DFT-LDA run on cubic dimagnesium germanide, under uniaxial strain of -1% in the [001] direction (remark: doubtful: the gap is so narrow that the bands may be crossed or inverted) finished: computed band gap = 0.07 eV; vs measured: unstrained Mg2Ge (Fm-3m): band gap 0.55 eV (polycrystal, thermal gap, extrapolated to 0 K)
DFT-LDA run on GeBi2Te4 in R-3m, -3.6% uniaxial strain along [11-20] finished: computed band gap = 0.56 eV; vs measured: unstrained GeBi2Te4 (R-3m): band gap 0.2 eV
HISS+SOC run on In4SiS3 in Fmmm finished: computed band gap = 0.00 eV
r2SCAN-L run on Al2Nb3 in P4/mbm, #127, pressure: 5 GPa finished: computed band gap = 0.00 eV